Calculated properties

[PET-OMat-S (machine-learned potential)] Hf2Ti3CN4 (C2/m), +1% biaxial strain in the (100) plane: strain energy per atom = 3.658 meV per atom, average in-plane normal stress (+ tensile, − compressive) = 5.346 GPa
[DFT-PBEsol] ZrSeTe, 2D sheet (remark: doubtful): E_vac − E_CBM = 5.21 eV
[DFT-PBEsol] KSbS2 (C2/c, No. 15), under +3.38% shear between [001] and [010]: effective mass of electrons = 0.45 m_0
[AM05] Ga3Se2S, 2D sheet, -1.5% equibiaxial in-plane strain: ionization potential (IP) = 5.91 eV
[DFT-PBE] cubic SrSnO3: effective mass of electrons = 0.18 m_0
[DFT (LDA)] W3MoSe8 (Imm2, No. 44), -0.5% (001) biaxial strain: directionally averaged hole effective mass (harmonic mean) = 0.829 m_0
[DFT-r2SCAN] W2MoHfSi5 (Cm, No. 8): electronic density of states near the Fermi level (within about 0.2 eV) = 0.048 states/eV per atom
[PET-OMat-S (machine-learned potential)] HfTiN2 (P4/mmm, No. 123), [110] axis strained by +1.6%, remaining dimensions unchanged: strain energy per atom = 4.203 meV per atom, uniaxial stress (tension positive) = 7.603 GPa
[rev-vdW-DF2] AlBN2 (Amm2, No. 38): formation enthalpy = -0.92 eV per atom
[GFN1-xTB (tight binding)] B2 NiSi (Pm-3m): average volume per atom = 13.0 Å3/atom [lab value: NiSi (Pnma): volume 12.10 Å³/atom (diffraction)]
[DFT-PBEsol] HfTiO4 (P-421m, No. 113): directionally averaged hole effective mass (harmonic mean) = 2.407 m_0
[DFT-r2SCAN] TaZrTi2Si4 (Pm, No. 6): electronic density of states near the Fermi level (within about 0.2 eV) = 0.426 states/eV per atom
[DFT-PBEsol] Al3As2P (Cmc21): bulk modulus B = 77 GPa
[r2SCAN+D4] Ga4N3As (P3m1, No. 156): electronic density of states near the Fermi level (within about 0.2 eV) = 0.118 states/eV per atom
[DFT-PBE] cubic WO3, -3% biaxial (110) strain at constant perpendicular cell length: ⟨dNN⟩ = 1.874 angstrom, shortest bond length from W to its first coordination sphere = 1.860 angstrom, longest center-to-vertex distance in the W coordination polyhedron = 1.889 angstrom
[DFT-PBEsol] Rh3Pb2S2 (R-3m), +2% biaxial strain in the (0001) plane: electronic density of states near the Fermi level (within about 0.2 eV) = 0.589 states/eV per atom, strain energy per atom = 8.766 meV per atom, average in-plane normal stress (+ tensile, − compressive) = 3.522 GPa
[DFT-PBEsol] TaVS5 (I4mm), at 3 GPa: relative volume change = -5.360 %
[PET-MAD-S 1.6 (machine-learned potential)] pyrite-type ZnSe2: bulk modulus B = 63 GPa
[PET-MAD-S 1.6 (machine-learned potential)] CaPb2PSb (P3m1, No. 156) (remark: without LO-TO splitting): ω_max(Γ) = 240 cm⁻¹
[rev-vdW-DF2] SiMoN2F4 (Amm2, No. 38): average volume per atom = 15.2 Å3/atom
[DFT-PBEsol] Ni2Ge (P63/mmc), at 6 GPa: average volume per atom = 11.1 Å3/atom
[DFT-HSE06] rutile-type FeF2, under +2.25% shear between [110] and [001]: magnetization M = 0.00 μ_B/atom [lab value: FeF2 (amorphous): saturation moment per atom 1.3 μB (film, approximate; saturated at high field, below 21 K, magnetization)]
[PET-OMat-S (machine-learned potential)] Ga2S3 (R-3c): bulk modulus B = 83 GPa [lab value: Ga2S3 (Cc): bulk modulus 47 GPa (powder, high-pressure X-ray diffraction)]
[GFN1-xTB (tight binding)] Si4CGe3 (Pm, No. 6), uniaxially strained by +3.6% along [001]: strain energy per atom = 11.95 meV per atom, uniaxial stress (tension positive) = 5.188 GPa
[DFT-PBE] BaPbTi2O6 (P4/mmm, No. 123): calculated direct band gap = 1.944 eV
[MACE-MPA-0 (machine-learned potential)] filled skutterudite LaFe4Sb12, +2.25% (111) biaxial strain: average volume per atom = 23.0 Å3/atom
[WC] ZrMo2HfSi4 (Pmm2, No. 25), 4 GPa: average volume per atom = 15.7 Å3/atom
[LAK] BiPTa2O4S4, 2D sheet: calculated direct band gap = 2.994 eV
[DFT (LDA)] ScInGa2O6 (Cm, No. 8), +2% (001) biaxial strain: effective mass of electrons = 0.24 m_0
[DFT-PBEsol] Zn2SSe (R3m, No. 160): elastic constant C33 = 129.4 GPa, elastic constant C44 = 27.23 GPa, ν (Hill average) = 0.308, longitudinal wave velocity of the polycrystalline aggregate = 4.842 km/s, polycrystalline transverse sound velocity = 2.552 km/s, Debye characteristic temperature from elastic data = 308.9 K
[PET-MAD-S 1.6 (machine-learned potential)] Ge2Si3 (R3m, No. 160), under +2.4% shear between [11-20] and [0001]: strain energy per atom = 1.584 meV per atom, shear stress τ = 1.011 GPa
[DFT-PBEsol] Ti4CN3 (Pmmm), +4.5% biaxial strain in the (001) plane, other dimensions held: calculated band-gap energy = 0.00 eV